Experimentally, unstrained CuFeS2 (I-42d) has a band gap of 0.53 eV. According to MS0, copper iron sulfide (#115) (in the CuAlS2 lattice) has a calculated band gap of 0.00 eV.

According to HSE, Ni6FeCo2 (#12) has a calculated band gap of 0.00 eV.

According to SevenNet-l3i5 (machine-learned potential), Ag3VSe4 (Ima2) has an energy of formation of -0.20 eV/atom.

Measurements on Co (Fm-3m) find a volume of 11.13 Å³/atom (diffraction). According to GGA-PBEsol, Co (Pm-3n) has a volume of 10.6 Å³/atom.

At the N12-SX level, zircon-type scandium vanadate (#141) shows an onset of strong absorption (10 per μm) of 5.061 eV, a reflectance at 589 nm of 13.98 %, a refractive index at 589 nm of 2.194, an extinction coefficient at 589 nm of 0.000, a refractive index at 193 nm of 2.427 and an extinction coefficient at 193 nm of 1.074.

According to HSE, BiScS3 (#161) (remark: doubtful) has a mean electron mass of 0.70 m_e.

According to HSE, Al3SiCP2N (#6) (Pm-type order, 62% pairs of dissimilar atoms) has a lattice constant a of 5.688 Å, a lattice constant b of 3.376 Å, a lattice constant c of 6.067 Å, a density of 2.808 g/cm³ and a mean distance to the nearest neighbour of 2.011 Å.

At the rVV10 level, nitrosyl chloride (#62) shows a shear modulus (Hill average) of 5.11 GPa, a Young's modulus (Hill average) of 13.79 GPa and a Poisson's ratio (Hill average) of 0.350.

According to HSE, Y3Mg2 (#123) (pressurized to 3 GPa) has a density of states within about 0.2 eV of the Fermi level of 0.796 states/eV per atom.

At the BEEF-vdW level, ZnV8 (#139) (ε = +1% along [100], all other strain components zero) (remark: doubtful: the average over energy may be far from the value at the Fermi level itself, and can even change the other way) shows a density of states within about 0.2 eV of the Fermi level of 1.288 states/eV per atom.

According to r²SCAN, Cd2Ag5 (#2) has a volume of 18.1 Å³/atom.

At the HSEsol level, NiCo5 (#65) shows a density of states within about 0.2 eV of the Fermi level of 0.335 states/eV per atom, a spin polarisation near the Fermi level of -44.62 % and a largest spin moment on one atom of 2.086 μB.

At the AM05 level, 2H-CuAlO2 (P63/mmc) (+1% biaxial strain in the (10-10) plane) shows an energy relative to the unstrained cell of 2.854 meV/atom and a mean in-plane stress, positive in tension of 4.456 GPa.

At the GGA-PBEsol level, Ru2As2TeSe (P-1) (at 4 GPa) shows a volume of 18.1 Å³/atom.

At the GGA-PBEsol level, Pt2Mg4YSr (#38) (uniaxial strain ∥ [100]: -2%) shows a volume of 22.3 Å³/atom.

At the GGA-PBEsol level, Zr2Pd2InP (I-42d) shows an elastic constant C33 of 190.0 GPa, an elastic constant C44 of 60.18 GPa, a Poisson's ratio (Hill average) of 0.330, a longitudinal speed of sound in a polycrystal of 5.184 km/s, a transverse speed of sound in a polycrystal of 2.610 km/s and an elastic Debye temperature of 324.6 K.

When unstrained Pt3Nb (P21/m) is measured, the volume is 15.35 Å³/atom (diffraction). At the GGA-PBEsol level, alpha-Pt3Nb (biaxially strained by -1% in the (100) plane) shows a volume of 15.2 Å³/atom.

At the HSE level, Zn4O3S (#121) shows a volume of 13.7 Å³/atom.

According to r²SCAN, VNb3As4Te4 (#5) (pressurized to 4 GPa) has a volume of 20.3 Å³/atom.

At the GGA-PBEsol level, Zn2Rh4TiGe (#123) (P4/mmm-type order, 33% pairs of dissimilar atoms) shows a density of states within about 0.4 eV of the Fermi level of 0.332 states/eV per atom and an energy relative to the P4/mmm order with 100% unlike pairs of -12.62 meV/atom.

According to DFT-LDA, AlGa5P3As3 (#156) has a mean electron mass of 0.08 m_e.

At the B1WC level, SbOBr (P4/nmm) shows a calculated band gap of 2.45 eV.

Experiment gives CuGaS2 (I-42d) a bulk modulus of 97 GPa. According to WC, CuAu-ordered CuGaS2 (P-4m2) has a bulk modulus of 88 GPa.

According to GGA-PBEsol, TaCuLi2Se2S2 (#42) has a volume of 21.5 Å³/atom.

According to MACE-MPA-0 (machine-learned potential), ferberite (iron tungstate) (#13) (biaxially strained by +1.5% in the (001) plane) has an energy relative to the unstrained cell of 3.126 meV/atom and a mean in-plane stress, positive in tension of 2.747 GPa.

At the r²SCAN level, Ga4SbBi3 (#160) shows a density of states within about 0.2 eV of the Fermi level of 0.046 states/eV per atom.

At the PET-OMat-S (machine-learned potential) level, Ni2ZrSb2 (#139) (remark: without LO-TO splitting) shows a top optical phonon of 235 cm-1.

According to MACE-MPA-0 (machine-learned potential), Sn5Ge10Pb (#156) has a shear modulus (Hill average) of 21.31 GPa, a Young's modulus (Hill average) of 56.21 GPa, an elastic constant C11 of 78.90 GPa, an elastic constant C12 of 39.15 GPa, an elastic constant C13 of 32.60 GPa and an elastic constant C33 of 99.43 GPa.

At the DFT-LDA level, Mg2HgZn2Te5 (R3m) (remark: doubtful: it includes the strain energy of another functional's geometry) shows an energy of formation of -0.43 eV/atom.

At the GGA-PBEsol level, Zn3BeSe4 (#215) (ε = +3% along [001], all other strain components zero) shows a mean electron mass of 0.13 m_e.

At the HSE level, InNi2PdSb (#156) (biaxially strained by +1% in the (0001) plane) shows a density of states within about 0.2 eV of the Fermi level of 0.384 states/eV per atom, an energy relative to the unstrained cell of 3.098 meV/atom and a mean in-plane stress, positive in tension of 2.826 GPa.

At the HSE level, Li2InAlSSe3 (P1) shows a density of 3.714 g/cm³, a mean distance to the nearest neighbour of 2.385 Å, a lattice constant a of 5.820 Å, a lattice constant b of 5.878 Å, a lattice constant c of 6.891 Å and a mean distance from the Li site to its 4 nearest neighbours of 2.528 Å.